First-principles data

MgPd₁₄In (P4/mmm), neutral palladium vacancy (site 4 of 5), cell size N_atoms = 32 by HSE06 hybrid DFT → electronic density of states near the Fermi level (within about 0.4 eV) 0.728 states/eV per atom
Y₄In₂O (P2₁/m) by HSE06 hybrid DFT → electronic density of states near the Fermi level (within about 0.4 eV) 0.372 states/eV per atom
Nb₃S₄ (P6₃/m), arsenic replacing niobium, 1-in-12 replacement by GGA-PBEsol → electronic density of states near the Fermi level (within about 0.4 eV) 0.415 states/eV per atom
GaAl₂N₂As (P3m1), neutral arsenic vacancy (site 1 of 2), cell size N_atoms = 48 by BEEF-vdW → electronic density of states near the Fermi level (within about 0.4 eV) 0.135 states/eV per atom
TaMo₃ (P1̄) by GGA-PBEsol → electronic density of states near the Fermi level (within about 0.4 eV) 0.496 states/eV per atom
FeB (Cmcm) by r2SCAN meta-GGA → electronic density of states near the Fermi level (within about 0.4 eV) 0.457 states/eV per atom, degree of spin polarisation around EF -47.50 %, largest local magnetic moment (spin contribution) 2.046 Bohr magnetons [experiment: FeB (Pnma): ordered moment = 1.1 μB (for Fe, 4 K, magnetisation)]
Ba3AlSb2SO8 (Cm), middle pair by HSE06 hybrid DFT → electronic density of states near the Fermi level (within about 0.4 eV) 0.075 states/eV per atom
RuNi₆Zn (P4/mmm), neutral hydrogen interstitial, cell size N_atoms = 32 by GGA-PBEsol → electronic density of states near the Fermi level (within about 0.4 eV) 1.326 states/eV per atom
Y₅Ge₃ (P6₃/mcm), silver replacing germanium, 1-in-12 replacement by r2SCAN+SOC → electronic density of states near the Fermi level (within about 0.4 eV) 0.616 states/eV per atom
Rh3PtGa2 (P2/m), neutral Pt vacancy, 24-atom cell by AM05 → electronic density of states near the Fermi level (within about 0.4 eV) 0.783 states/eV per atom
cubic perovskite BaNbO₃ (Pm3̄m) by v2-sregTM (remark: doubtful: the k-mesh, or the interpolation on it, may be too coarse) → electronic density of states near the Fermi level (within about 0.4 eV) 0.296 states/eV per atom
Pt₃Cu₂In (C2/m) by GGA-PBEsol → electronic density of states near the Fermi level (within about 0.4 eV) 0.415 states/eV per atom
MoIr5Al4 (P4/mmm) by optB86b-vdW (remark: doubtful) → electronic density of states near the Fermi level (within about 0.4 eV) 0.297 states/eV per atom
TaTiCo₆ (Cmmm) by r2SCAN meta-GGA (remark: doubtful) → electronic density of states near the Fermi level (within about 0.4 eV) 0.812 states/eV per atom, degree of spin polarisation around EF -65.77 %, largest local magnetic moment (spin contribution) 1.490 Bohr magnetons, energy of mixing ΔE_mix (reference states: TiCo₃ and TaCo₃, both in space group I4/mmm) 2.679 meV atom⁻¹
4Hb-TaSe2 (P63/mmc), Na substituting for Ta (site 2 of 2), 6.25% Na by r2SCAN+rVV10 (remark: doubtful: the cells may differ in a second way, such as a distortion that only some of them made, so their differences needn't come from the stated change) → electronic density of states near the Fermi level (within about 0.4 eV) 0.480 states/eV per atom
Fe₅Ge₃ (P6₃/mcm), indium replacing germanium, 1-in-12 replacement by optB86b-vdW → electronic density of states near the Fermi level (within about 0.4 eV) 0.786 states/eV per atom, degree of spin polarisation around EF -45.42 %, largest local magnetic moment (spin contribution) 2.606 Bohr magnetons